MACE-MPA-0 (machine-learned potential) predicts that rhombohedral yttrium aluminum nitride YAl₃N₄ (R3̄m) (remark: without LO-TO splitting) has a highest zone-center phonon of 733 cm-1.
rev-vdW-DF2 predicts that rhombohedral germanium (R3̄m) has a volume of 23.5 Å³/atom. Measurements on Ge (Fd-3m) find a volume of 22.64 Å³/atom (298 K, diffraction).
LAK gives TiTaGe2Si2 (C2) (remark: doubtful: it includes the strain energy of another functional's geometry) a formation energy of -0.24 eV/atom.
LAK predicts that orthorhombic FeCoPdCu intermetallic (Pmmm) (+3% biaxial strain in the (001) plane) has a density of states within about 0.2 eV of the Fermi level of 0.504 states/eV per atom, a mean Fermi velocity of 4.193 10⁵ m/s, a spin polarisation near the Fermi level of -61.45 % and a largest spin moment on one atom of 3.284 μB.
PET-OMat-S (machine-learned potential) predicts that rhombohedral Al3 As2 Ga2 P3 (R3m) has a formation energy of -0.49 eV/atom.
PBEsol gives perovskite barium metastannate (started as R3m) a volume of 14.1 Å³/atom. In experiments on BaSnO3 (Pm-3m), the volume is 13.87 Å³/atom (diffraction).
SevenNet-l3i5+D3(BJ) (machine-learned potential) predicts that hexagonal barium dichloride (P6̄2m) (-1.5% uniaxial strain along [11-20]) (remark: without LO-TO splitting) has a highest zone-center phonon of 221 cm-1.
PBE predicts that hexagonal tantalum niobium nitride TaNbN₂ (P6̄m2) has a formation energy of -1.17 eV/atom.
r2SCAN gives Ru2Rh (Cmcm) a lattice constant a of 2.705 Å, a lattice constant b of 14.08 Å, a lattice constant c of 4.286 Å, a density of 12.41 g/cm³, a mean distance to the nearest neighbour of 2.642 Å and a shortest distance from Rh to its first shell of neighbours of 2.641 Å.
r2SCAN predicts that L12 AuCu₃ (Pm3̄m) has a density of states within about 0.2 eV of the Fermi level of 0.279 states/eV per atom and a mean Fermi velocity of 8.798 10⁵ m/s.
PBE gives monoclinic calcium gallium oxide CaGa₄O₇ (C2/c) an electron effective mass of 0.36 m_e.
SevenNet-0 (machine-learned potential) gives orthorhombic As4 B3 Ga1 (Pmm2) a bulk modulus of 100 GPa.
PBE gives rhombohedral hafnium titanium oxide HfTi₃O₈ (R3̄m) a hole mass (harmonic mean over directions) of 0.626 m_e.
r2SCAN predicts that Ba2TiTaO6 (P4/mmm) (+2% biaxial strain in the (100) plane) has a density of states within about 0.2 eV of the Fermi level of 0.264 states/eV per atom.
AM05 gives CuAlTe2 (P3m1) a volume of 27.3 Å³/atom.
PBE+U predicts that orthorhombic sodium chromium fluoride NaCrF₃ (Cmcm) has a magnetic moment of 0.80 μB/atom.